First-principles data

HfTaSi₂C₄ (space group P3m1); SevenNet-0 (machine-learned potential); elastic constant C44 45.00 GPa; Poisson's ratio (Hill average) 0.361
TiSiC₂ (space group P6₃mc); PET-OMAD-S (machine-learned potential); elastic constant C44 53.00 GPa; Poisson's ratio (Hill average) 0.313; longitudinal speed of sound in a polycrystal 8.928 km/s; transverse speed of sound in a polycrystal 4.656 km/s; elastic Debye temperature 684.4 K
ordered Ba₀.₅Sr₀.₅ZnSi₀.₅Sn₀.₅ (space group P3m1); PET-MAD-S 1.6 (machine-learned potential); elastic constant C44 31.85 GPa; Poisson's ratio (Hill average) 0.204; longitudinal speed of sound in a polycrystal 4.253 km/s; transverse speed of sound in a polycrystal 2.594 km/s; elastic Debye temperature 282.4 K
ordered Zr₀.₅Ti₀.₅As (space group P6₃mc); SevenNet-l3i5 (machine-learned potential); elastic constant C44 83.96 GPa; Poisson's ratio (Hill average) 0.309; longitudinal speed of sound in a polycrystal 5.256 km/s; transverse speed of sound in a polycrystal 2.766 km/s; elastic Debye temperature 343.8 K
TaWSi₂C₄ (space group P3m1); PET-OMAD-S (machine-learned potential); elastic constant C44 35.35 GPa; Poisson's ratio (Hill average) 0.356; longitudinal speed of sound in a polycrystal 6.145 km/s; transverse speed of sound in a polycrystal 2.904 km/s; elastic Debye temperature 426.5 K
Si₃Ge₂Sn (space group I4̄m2); PBEsol; elastic constant C44 55.56 GPa; Poisson's ratio (Hill average) 0.246; Vickers hardness (empirical estimate) 6.832 GPa; longitudinal speed of sound in a polycrystal 5.653 km/s; transverse speed of sound in a polycrystal 3.282 km/s; elastic Debye temperature 381.6 K
Pb4CGe3 (space group P-4m2); PET-OMat-S (machine-learned potential); elastic constant C44 26.80 GPa; Poisson's ratio (Hill average) 0.313; longitudinal speed of sound in a polycrystal 3.051 km/s; transverse speed of sound in a polycrystal 1.591 km/s; elastic Debye temperature 171.4 K
ordered Pt₂Ge₀.₅Si₀.₅ (space group P4/mmm); PET-OMat-S (machine-learned potential); elastic constant C44 48.78 GPa; Poisson's ratio (Hill average) 0.360; longitudinal speed of sound in a polycrystal 4.161 km/s; transverse speed of sound in a polycrystal 1.947 km/s; elastic Debye temperature 256.7 K
TiMoNiAl (space group F-43m); PBEsol; elastic constant C44 64.45 GPa; Drude plasma energy (mean over directions) 4.155 eV; resistivity times mean free path, ρλ (mean over directions) 7.529 10⁻¹⁶ Ω m²; Poisson's ratio (Hill average) 0.344; longitudinal speed of sound in a polycrystal 6.080 km/s; transverse speed of sound in a polycrystal 2.966 km/s
Cd6Zn2SSe7 (space group P3m1); Stillinger-Weber (force field); elastic constant C44 26.82 GPa; Poisson's ratio (Hill average) 0.270; longitudinal speed of sound in a polycrystal 4.236 km/s; transverse speed of sound in a polycrystal 2.378 km/s; elastic Debye temperature 266.0 K
MoTi₃C₄ (space group I4/mmm); PET-MAD-S 1.6 (machine-learned potential); elastic constant C44 131.1 GPa; Poisson's ratio (Hill average) 0.240; longitudinal speed of sound in a polycrystal 9.016 km/s; transverse speed of sound in a polycrystal 5.272 km/s; elastic Debye temperature 803.2 K
ordered KCd₀.₅Hg₀.₅Sb (space group P6̄m2); PET-MAD-S 1.6 (machine-learned potential); elastic constant C44 11.70 GPa; Poisson's ratio (Hill average) 0.214; longitudinal speed of sound in a polycrystal 3.050 km/s; transverse speed of sound in a polycrystal 1.839 km/s; elastic Debye temperature 186.3 K
LaZn4Ag2 (space group I4/mmm); PET-OMAD-S (machine-learned potential); elastic constant C44 14.97 GPa; Poisson's ratio (Hill average) 0.343; longitudinal speed of sound in a polycrystal 3.826 km/s; transverse speed of sound in a polycrystal 1.871 km/s; elastic Debye temperature 241.0 K
Cu₂AsTe (space group P6̄m2); MACE-MPA-0 (machine-learned potential); elastic constant C44 15.06 GPa; Poisson's ratio (Hill average) 0.401; longitudinal speed of sound in a polycrystal 3.806 km/s; transverse speed of sound in a polycrystal 1.548 km/s; elastic Debye temperature 197.2 K
InSc₂Zr (space group P4/mmm); PET-MAD-S 1.6 (machine-learned potential); elastic constant C44 62.06 GPa; Poisson's ratio (Hill average) 0.288; longitudinal speed of sound in a polycrystal 4.414 km/s; transverse speed of sound in a polycrystal 2.410 km/s; elastic Debye temperature 281.1 K
CdCoS₂ (space group P4̄m2); rVV10 (remark: not the ground state); elastic constant C44 7.32 GPa; largest spin moment on one atom 2.383 μB; Poisson's ratio (Hill average) 0.359
TaRh₂Zn (space group I4/mmm); PET-OMat-S (machine-learned potential); elastic constant C44 103.8 GPa; Poisson's ratio (Hill average) 0.333; longitudinal speed of sound in a polycrystal 5.027 km/s; transverse speed of sound in a polycrystal 2.518 km/s; elastic Debye temperature 341.9 K
MgScPtAu (space group F-43m); LDA; elastic constant C44 62.44 GPa; Poisson's ratio (Hill average) 0.363; longitudinal speed of sound in a polycrystal 4.076 km/s; transverse speed of sound in a polycrystal 1.892 km/s; elastic Debye temperature 248.0 K
Cd2Hg2SSe3 (space group P3m1); MACE-MPA-0 (machine-learned potential); elastic constant C44 11.08 GPa; Poisson's ratio (Hill average) 0.359; longitudinal speed of sound in a polycrystal 3.027 km/s; transverse speed of sound in a polycrystal 1.419 km/s; elastic Debye temperature 153.6 K
CO₂ (carbon dioxide) (space group P4₃2₁2); PET-OMAD-S (machine-learned potential); elastic constant C44 198.0 GPa; Poisson's ratio (Hill average) 0.108; longitudinal speed of sound in a polycrystal 9.947 km/s; transverse speed of sound in a polycrystal 6.592 km/s; elastic Debye temperature 1096 K; vs experiment: CO2 (Pa-3): Poisson's ratio = 0.26 (80 K), longitudinal speed of sound = 2.9 km/s (80 K, sound velocity measurement by Yamashita and Kato), transverse speed of sound = 1.65 km/s (80 K, sound velocity measurement by Yamashita and Kato); CO2 (solid, Pa-3): Debye temperature = 140 K (calorimetric, from low-temperature heat capacity)
TaAg2Al3 (space group P4mm); MACE-MPA-0 (machine-learned potential) (remark: doubtful: the cell is unstable against strain in DFT); elastic constant C44 20.59 GPa; Poisson's ratio (Hill average) 0.388; longitudinal speed of sound in a polycrystal 4.278 km/s; transverse speed of sound in a polycrystal 1.833 km/s; elastic Debye temperature 242.1 K
Cd2Mg2SeTe3 (space group R3m); PET-OMAD-S (machine-learned potential); elastic constant C44 9.30 GPa; Poisson's ratio (Hill average) 0.369; longitudinal speed of sound in a polycrystal 3.392 km/s; transverse speed of sound in a polycrystal 1.547 km/s; elastic Debye temperature 163.2 K
MoB₂ (molybdenum diboride) (space group I4₁/amd); MACE-MPA-0 (machine-learned potential); elastic constant C44 150.0 GPa; Poisson's ratio (Hill average) 0.301; longitudinal speed of sound in a polycrystal 8.127 km/s; transverse speed of sound in a polycrystal 4.337 km/s; elastic Debye temperature 701.7 K; vs experiment: MoB2 (phase not stated): Debye temperature = 534 K (calorimetric, low temperature, acoustic modes only convention, low-temperature heat capacity)
MoPtO4 (space group I41md); MACE-MPA-0 (machine-learned potential); elastic constant C44 76.60 GPa; Poisson's ratio (Hill average) 0.347; longitudinal speed of sound in a polycrystal 5.960 km/s; transverse speed of sound in a polycrystal 2.886 km/s; elastic Debye temperature 425.6 K